compound, space group, case, functional, remark, result, measured
lithium niobate, C2/m, -, PBEsol, -, calculated Eg (direct) 3.750 eV, "LiNbO3 (R3c): smallest direct gap 3.8 eV (single crystal, optical absorption)"
titanium dioxide-II, Pbcn, -1.5% biaxial strain in the (010) plane, mBJ, -, directional harmonic mean hole mass ⟨1/mh*⟩⁻¹ 1.481 m₀, "unstrained TiO2 (anatase, I41/amd): hole mass 0.8 m_e (298 K)"
CoAg2Cu, P-6m2, -, WC, -, density of electronic states g(E) within roughly 0.2 eV on either side of the Fermi level 0.786 states/eV per atom; average Fermi velocity 4.152 10⁵ m/s; near-EF spin polarization -60.36 %; maximum site-projected spin moment 1.896 Bohr magnetons, -
Cu5Cl4Br, I4/mmm, -, PBEsol, -, E_form -0.24 eV per atom, -
Mg3ZnO4, P3m1, -, HSE06@PBE, -, calculated Eg (direct) 4.046 eV, -
Fe3TlTe3, P63/m, +2% uniaxial strain along [0001], PET-OMat-S (machine-learned potential), -, E_strain 1.363 meV per atom; stress along the uniaxial loading direction (positive for tension) 0.925 GPa, -
HfTiW2Mo2, Imm2, -, AM05, -, density of electronic states g(E) within roughly 0.2 eV on either side of the Fermi level 0.486 states/eV per atom, -
ScGaN2, R-3m, -, mBJ, -, directional harmonic mean hole mass ⟨1/mh*⟩⁻¹ 0.786 m₀, -
silica, C2/c, -1.5% uniaxial strain along [001], non-SCC DFTB (tight binding), -, E_strain 0.366 meV per atom; stress along the uniaxial loading direction (positive for tension) -0.541 GPa, -
NbNiAl2, I-4m2, -1.5% biaxial strain in the (001) plane, PBE, without LO-TO splitting, highest Γ-point phonon frequency 381 cm^-1, -
L10 AuCu, -, at 1.5 GPa, WC, doubtful, average Fermi velocity 10.81 10⁵ m/s, -
α-Ta2C, P-3m1, +1% biaxial strain in the (0001) plane, WC, doubtful, average Fermi velocity 4.023 10⁵ m/s, -
CdSeMoO6, -, sheet, r2SCAN+rVV10, -, calculated Eg (direct) 3.814 eV, -
monoclinic CoSb2, P21/c, "+1% uniaxial strain along [100], other dimensions held", PET-MAD-S 1.6 (machine-learned potential), -, E_strain 1.225 meV per atom; stress along the uniaxial loading direction (positive for tension) 1.934 GPa, -
WMoS2Se2, -, "sheet, +1.5% biaxial strain in its plane", PBEsol, doubtful, directional harmonic mean hole mass ⟨1/mh*⟩⁻¹ 0.483 m₀, -
B2 TiNi, Pm-3m, -, PBE, -, mean atomic volume 13.6 A^3/atom, TiNi (P21/m): volume 13.70 Å³/atom (diffraction)
MnRh2Ge, Fm-3m, on the lattice of MnCo2Ge, PBE, -, total magnetic moment per atom 1.11 Bohr magnetons per atom, "unstrained MnRh2Ge (L2_1 Heusler, Fm-3m): saturation moment per atom 1.16 μB"
SnMoTe4, P2/m, -, LDA, -, mean atomic volume 27.8 A^3/atom, -
ZnSeCl, P2_1/m, -, PBE+D3(BJ), -, E_form -0.70 eV per atom, -
Ga7As6Sb, R3m, -, PET-OMAD-S (machine-learned potential), -, VRH shear modulus G 35.64 GPa; Hill-averaged Young's modulus 89.18 GPa; C11 112.8 GPa; C12 34.98 GPa; C13 29.45 GPa; C33 123.7 GPa, -
ZrTa4C5, R-3m, -1.5% biaxial strain in the (0001) plane, PET-OMAD-S (machine-learned potential), -, E_strain 7.349 meV per atom; avg. in-plane stress (+ = tension) -7.086 GPa, -
Co2NiPt2CuAl6, Pmm2, "+2.4% uniaxial strain along [001], other dimensions held", PBEsol, -, calculated bandgap 0.00 eV, -
La2OSe2, P2_1/c, -1.6% biaxial strain in the (001) plane, PBEsol, -, mean atomic volume 23.4 A^3/atom, -
Cu3ZnV8O16, C2, -, PBE+U, -, maximum site-projected spin moment 1.850 Bohr magnetons, -
Sn4GeSiO8, P3m1, -, SevenNet-0 (machine-learned potential), -, min. optical phonon freq. at Γ (imag. as negative) -185.2 cm^-1, -
Ta3Mo, P4/mmm, -0.75% biaxial strain in the (001) plane, PET-OMAD-S (machine-learned potential), -, mean atomic volume 16.9 A^3/atom, -
NaMo3Se3, P6_3/m, -1% biaxial strain in the (11-20) plane, PBE, -, calculated bandgap 0.00 eV, -
h-BN, P63/mmc, +1% uniaxial strain along [0001], optB88-vdW, -, conduction-band effective mass 0.51 m₀, -
HfNb3O8, Immm, +3.6% biaxial strain in the (010) plane, PBE, -, mean atomic volume 12.9 A^3/atom, -
SnCSi6, R3m, -, GFN1-xTB (tight binding), -, VRH shear modulus G 30.75 GPa; Hill-averaged Young's modulus 83.45 GPa; C11 141.1 GPa; C12 66.96 GPa; C13 75.84 GPa; C33 158.9 GPa, -
silver tantalate, R-3c, -, LDA, -, directional harmonic mean hole mass ⟨1/mh*⟩⁻¹ 1.713 m₀, -
PbFCl-type yttrium oxychloride, -, "+3% biaxial strain in the (001) plane, other dimensions held", PBEsol, -, conduction-band effective mass 0.88 m₀, -